DFT results

DFT (r2SCAN) run on Pd7AgSe2 (I4/mmm), neutral Se vacancy, 30-atom cell finished: mean outward shift of the defect site's first shell of neighbours = -0.116 Å, largest shift of a host atom = 0.134 Å
hybrid DFT (HSE06) run on Ti5In2Sb (I4/mmm), (100) surface plane, d_slab = 4.1 Å finished: density of states within about 0.2 eV of the Fermi level = 0.553 states/eV per atom
evGW0@r²SCAN run on Y3MnAlPS6 (P1), intermediate pair (remark: not the ground state) finished: theoretical widest gap near the Fermi level = 1.033 eV, theoretical gap between filled and empty levels = 1.033 eV
hybrid DFT (HSE06) run on Zr6C2O (Pnnm) finished: density of states within about 0.4 eV of the Fermi level = 0.526 states/eV per atom
BEEF-vdW run on Zr4FeCo (I422), neutral Co-on-Fe antisite, cell size N_atoms = 24 finished: density of states within about 0.4 eV of the Fermi level = 1.093 states/eV per atom
hybrid DFT (HSE06) run on Rb2K2BeAs2, (11-20)-cut slab, about 8 Å thick, orientation given in the ordered crystal's axes, with zinc in place of the outermost beryllium finished: ionization energy = 3.07 eV
DFT (PBEsol) run on Y4Zr4Bi3Sb (Amm2) finished: density of states within about 0.4 eV of the Fermi level = 0.898 states/eV per atom, energy of mixing from YZrSb and YZrBi in the I4/mmm structure = 1.201 meV/atom
HSE06+D3(BJ) run on ordered ZrTaSe3.5S0.5 (P-3m1), intermediate pair finished: density of states within about 0.4 eV of the Fermi level = 0.296 states/eV per atom
PET-OMAD-S (machine-learned potential) run on ordered CsI1.5Br0.5 (Cm) finished: elastic Debye temperature = 72.75 K
DFT (r2SCAN) run on Pd3Sn (R-3m) finished: volume = 16.1 Å³/atom; vs experiment: Pd3Sn (Pm-3m): volume = 15.71 Å³/atom (diffraction)
DFT (r2SCAN) run on CuP2 (P21/c) finished: lattice constant a = 5.765 Å, lattice constant b = 4.789 Å, lattice constant c = 7.498 Å, density = 4.359 g/cm³, mean distance to the nearest neighbour = 2.209 Å, β of the conventional cell = 112.5 °; vs experiment: a = 5.8, b = 4.806, c = 7.526 Å (X-ray diffraction, on the paper's own axes), density = 4.2 g/cm³
MEAM (force field) run on Co2Ni3Al2 (C2/m), (100) surface plane, d_slab = 3.7 Å finished: surface energy = 1.98 J/m2